First-principles data

LiFeF$_{4}$ [I-4, no. 82] by HISS -> volume 25 Å³/atom
GaB2N2P [I-4m2], -1.2% biaxial strain in the (001) plane by PBEsol -> lattice constant a 2.940 Å, lattice constant c 13.03 Å, density 4.433 g/cm³, mean distance to the nearest neighbour 1.760 Å, shortest distance from Ga to its first shell of neighbours 1.915 Å, longest distance from Ga to its first shell of neighbours 1.915 Å
CaMg$_{2}$P$_{2}$ [P-3m1, no. 164] by LDA -> volume 20 Å³/atom
Li4CuPBrCl [Imm2] by r²SCAN -> formation energy -1.1 eV/atom
tetragonal ZrTi₂AgN [No. 123] by PBEsol -> elastic constant C33 345.4 GPa, elastic constant C44 68.58 GPa, Poisson's ratio (Hill average) 0.282, longitudinal speed of sound in a polycrystal 6.503 km/s, transverse speed of sound in a polycrystal 3.583 km/s, elastic Debye temperature 482.1 K
LaCl2I [R-3m] by HSE06+D3(BJ) -> volume 29 Å³/atom
TiMnCoSn [F-43m], +3% biaxial strain in the (001) plane by PET-OMat-S (machine-learned potential) -> lowest optical phonon at the zone centre (negative if imaginary) 189.0 cm⁻¹
Hf2MnPd [Fm-3m] by HSE06 -> lowest optical phonon at the zone centre (negative if imaginary) 146.3 cm⁻¹
LiNaAl$_{2}$S$_{4}$ [I-4, no. 82], in the unit cell of LiAgAl$_{2}$S$_{4}$ by HSE06 -> theoretical band gap 4.8 eV
zirconium monosulfide [P4/nmm, no. 129] by LDA -> density of states within about 0.2 eV of the Fermi level 0.650 states/eV per atom
CuAuSn [I4/mmm, no. 139], uniaxial strain ε = +4.5% along [110] by r²SCAN+SOC (remark: doubtful) -> energy relative to the unstrained cell 6.992 meV/atom
ordered AlTe$_{0.5}$S$_{0.5}$ [C2/m, no. 12] by rVV10 -> bulk modulus 28 GPa
CaZrSb [P4/nmm, no. 129] by HSE06 (remark: doubtful: it includes the strain energy of another functional's geometry) -> formation energy -0.9 eV/atom
Sr$_{4}$CdSnP$_{2}$As$_{2}$ [Pm, no. 6] by PBEsol (remark: doubtful) -> mean electron effective mass 0.73 m_e
MgMoN2 [P63/mmc], +3% biaxial strain in the (10-10) plane by PBEsol -> energy relative to the unstrained cell 28.89 meV/atom, mean in-plane stress, positive in tension 15.27 GPa
copper selenophosphate [P-43m, no. 215], +0.5% (001) biaxial strain by SevenNet-l3i5 (machine-learned potential) -> lowest optical phonon at the zone centre (negative if imaginary) 38.32 cm⁻¹
Sc$_{4}$AuAg$_{3}$ [P4/mmm, no. 123] by PET-OMat-S (machine-learned potential) -> shear modulus (Hill average) 23.45 GPa, Young's modulus (Hill average) 64.21 GPa, elastic constant C11 94.69 GPa, elastic constant C12 75.60 GPa, elastic constant C13 75.05 GPa, elastic constant C33 93.95 GPa
ordered In$_{0.8}$Ga$_{0.2}$Sb [Imm2, no. 44], -2.4% (001) biaxial strain by r²SCAN -> energy relative to the unstrained cell 8.463 meV/atom, mean in-plane stress, positive in tension -1.728 GPa
Al$_{3}$NP$_{2}$ [Imm2, no. 44] by MACE-MPA-0 (machine-learned potential) -> lowest optical phonon at the zone centre (negative if imaginary) 158.6 cm⁻¹
TiVS$_{2}$Se$_{2}$ [P-3m1, no. 164] by rVV10 (remark: without LO-TO splitting) -> highest zone-center phonon frequency 373 cm-1
Ag$_{2}$Al$_{2}$SeS$_{3}$ [C2, no. 5] by SCAN (remark: doubtful: it includes the strain energy of another functional's geometry) -> formation energy -0.9 eV/atom
GaAl$_{2}$P$_{2}$Sb [I-4m2, no. 119], at a pressure of 1 GPa by TM -> volume 23 Å³/atom
ZrIn$_{2}$Si [I4/mmm, no. 139] by HSE06 -> lowest optical phonon at the zone centre (negative if imaginary) 80.45 cm⁻¹
In2Te [C2/m], -4.5% biaxial strain in the (001) plane by LDA (remark: doubtful) -> energy relative to the unstrained cell 27.82 meV/atom, mean in-plane stress, positive in tension -1.643 GPa
Li2O [Pnma], +0.8% uniaxial strain along [100] by PET-OMAD-S (machine-learned potential) -> energy relative to the unstrained cell 0.260 meV/atom, uniaxial stress, positive in tension 1.374 GPa
WPtNi [I4mm, no. 107] by PBEsol -> lowest optical phonon at the zone centre (negative if imaginary) 116.7 cm⁻¹, resistivity from phonons at 300 K (in the basal plane) 12.97 μΩ cm, resistivity from phonons at 300 K (along c) 21.09 μΩ cm, electron-phonon coupling constant λ 0.409, electrons' mean free path at 300 K 5.423 nm
Cs$_{2}$HOCl [P2$_{1}$/m, no. 11] by mTASK (remark: doubtful) -> hole mass (harmonic mean over directions) 5.775 m_e
Co6ZnGaSi4 [P6/mmm] by r²SCAN (remark: doubtful) -> formation energy -0.3 eV/atom
Na$_{2}$TeF$_{6}$ [P-31m, no. 162] by DD-RSH-CAM -> theoretical band gap 8.1 eV
Pb4Hg2S3Se3 [C2/m] by MACE-MPA-0 (machine-learned potential) -> lowest optical phonon at the zone centre (negative if imaginary) -77.56 cm⁻¹
ordered Ga$_{0.25}$Al$_{0.75}$N [Amm2, no. 38], uniaxial strain ε = +1% along [100] by HSE06 -> theoretical smallest direct gap 4.519 eV; vs expt.: Ga0.25Al0.75N (alloy, P63mc): band gap 5.2 eV (film, doped, 295 K, photoluminescence)
AsPO$_{2}$F$_{6}$ [P-1, no. 2], at a pressure of 2 GPa by PBEsol+D3(BJ) -> theoretical smallest direct gap 5.013 eV